First-principles data

compound & symmetry & method & remark & volume [Å^3/atom] & lab value \\
\hline
tetragonal Hg$_{2}$PoTe & No. 123 & HSE06 & - & 29.2 & - \\
monoclinic ordered InAs$_{0.4}$Sb$_{0.6}$ & No. 8 & SevenNet-l3i5 (machine-learned potential) & - & 33.7 & - \\
Mo4S2TeSe5 & Pm & SCAN+rVV10 & - & 20.6 & - \\
tetragonal NiIr$_{8}$ & No. 139 & PBEsol & - & 13.8 & - \\
orthorhombic TcUC$_{2}$ & No. 62 & MACE-MPA-0 (machine-learned potential) & - & 12.3 & - \\
HgTl2SnI4 & C2/m & r2SCAN+D3(BJ)-ATM & - & 38.6 & - \\
tetragonal PdBaTe & No. 109 & r2SCAN & - & 29.6 & - \\
AgGa2AsTe2 & I-4m2 & PBEsol & doubtful: it relaxed to a cell whose proportions differ from the given one's by over 8% & 27.5 & - \\
monoclinic InPdBa & No. 12 & r2SCAN & - & 29.4 & - \\
tetragonal AlMgCo$_{2}$ & No. 139 & MS0 & - & 12.1 & - \\
monoclinic cobalt digermanide (CoGe$_{2}$) & No. 12 & r2SCAN & - & 14.3 & - \\
SrMg5Te6 & C2/m & r2SCAN & - & 28.2 & - \\
tetragonal cobalt distannide (CoSn$_{2}$) & No. 140 & PET-OMat-S (machine-learned potential) & - & 18.6 & volume = 18.42 Å³/atom (diffraction) \\
rhombohedral lithium niobite (LiNbO$_{2}$) & No. 160 & PBEsol & - & 9.5 & LiNbO2 (P63/mmc): volume = 9.66 Å³/atom (diffraction) \\
Y3PSb2 & Fmmm & CHGNet 0.3.0 (machine-learned potential) & - & 27.7 & - \\
tetragonal Sn$_{4}$AuNi & No. 123 & vdW-DF3-opt1 & - & 22.6 & - \\
trigonal NiRh$_{2}$ & No. 164 & PBEsol & - & 12.6 & - \\
L21 InAu$_{2}$Er & - & SevenNet-0 (machine-learned potential) & - & 21.2 & volume = 20.21 Å³/atom (diffraction) \\
PbCd3Se2S2 & Pmm2 & r2SCAN & - & 29.5 & - \\
cubic AlPtTa & No. 216 & HSE06 & - & 18.2 & - \\
triclinic NiRh$_{2}$Se$_{6}$ & No. 2 & PBEsol & - & 18.2 & - \\
cubic Au$_{2}$MnMg & No. 225 & PET-OMat-S (machine-learned potential) & - & 17.1 & - \\
trigonal Al$_{3}$Zn$_{2}$ & No. 164 & PET-OMAD-S (machine-learned potential) & - & 15.6 & - \\
orthorhombic ordered Sc$_{3}$Te$_{0.5}$Se$_{0.5}$ & No. 38 & AM05 & - & 21.8 & - \\